C₆H₄Br₂O₂Te (#7) by rVV10 → volume 14.3 Å³/atom
CoPt₃ (#139) by PET-OMat-S (machine-learned potential) → volume 14.6 Å³/atom [experiment: CoPt3 (Pm-3m): volume 14.06 Å³/atom (diffraction)]
AuCuZn₂ (#59), under biaxial strain of -1.6% in the (001) plane by PET-OMat-S (machine-learned potential) → lowest optical phonon at the zone centre (negative if imaginary) 48.24 cm⁻¹
PbAs (#12) by optPBE-vdW → formation energy 0.03 eV/atom
Cd₂TaN₃ (#12), +0.8% [100] uniaxial strain by GGA-PBEsol → calculated smallest direct gap 1.224 eV
B6As5Sb (Cm), -1% biaxial strain in the (001) plane by HSE06 → calculated band gap 1.40 eV
Ru4Co2PdNi (Amm2) by PET-OMat-S (machine-learned potential) → volume 12.9 Å³/atom
Ti₃TaNb₂GeSi₂ (#44) by HSE06 → calculated band gap 0.00 eV
CdZn₂BiSb (#164) by GGA-PBEsol → volume 24.2 Å³/atom
LaPtGe₂Si (#107) by GGA-PBEsol (remark: without LO-TO splitting) → highest zone-center phonon 371 cm-1
CsBaTeF (#129) by PET-MAD-S 1.6+D3(BJ) (machine-learned potential) → lowest optical phonon at the zone centre (negative if imaginary) 39.03 cm⁻¹
C₁₀H₈BrN₃O₂ (#11), under biaxial strain of -1% in the (001) plane by HSE06+D3(BJ) → calculated band gap 3.30 eV
GeO₂ (#182) by GGA-PBEsol → calculated band gap 3.29 eV [experiment: GeO2 (amorphous): optical gap 5.6 eV (absorption edge, fused glass)]
MgCdHg2Te4 (R3m) by GGA-PBEsol (remark: without LO-TO splitting) → highest zone-center phonon 255 cm-1
Al₁₃C₂ (#166) by PET-MAD-S 1.6 (machine-learned potential) → elastic constant C44 27.07 GPa, Poisson's ratio (Hill average) 0.313, longitudinal speed of sound in a polycrystal 7.367 km/s, transverse speed of sound in a polycrystal 3.842 km/s, elastic Debye temperature 465.4 K
low-cristobalite AlPO4 (C2221) by LDA → volume 13.4 Å³/atom [experiment: AlPO4 (P3121): volume 12.89 Å³/atom (diffraction)]
Cr₂Mn₃Al (#123), under biaxial strain of -0.75% in the (100) plane by MACE-MPA-0 (machine-learned potential) → volume 11.6 Å³/atom
Ni₃Sb₄ (#12) by GGA-PBEsol → volume 18.2 Å³/atom
Cu₃ZnAl₂ (#65) by r²SCAN → volume 12.7 Å³/atom
CoPtSi2 (Pmc21) by r²SCAN → density of states within about 0.2 eV of the Fermi level 0.195 states/eV per atom, shear modulus (Hill average) 110.1 GPa, Young's modulus (Hill average) 279.5 GPa, Poisson's ratio (Hill average) 0.269, longitudinal speed of sound in a polycrystal 5.976 km/s, transverse speed of sound in a polycrystal 3.357 km/s
BaSrIrMg (#160), under biaxial strain of -1.2% in the (0001) plane by GGA-PBEsol → density of states within about 0.2 eV of the Fermi level 0.789 states/eV per atom, energy relative to the unstrained cell 2.678 meV/atom, mean in-plane stress, positive in tension -1.018 GPa
MnFePt₄Ga₂ (#123) by GGA-PBEsol → magnetic moment 0.92 μB/atom
C₁₈H₈N₄O₂ (#14), pressure: 1 GPa by rVV10 → volume 9.2 Å³/atom [experiment: C18H8N4O2 (P21/c) at ambient pressure: volume 10.16 Å³/atom (296 K, diffraction)]
BaPbTa2O6 (P4/mmm) by vdW-DF3-opt1 → density of states within about 0.2 eV of the Fermi level 0.348 states/eV per atom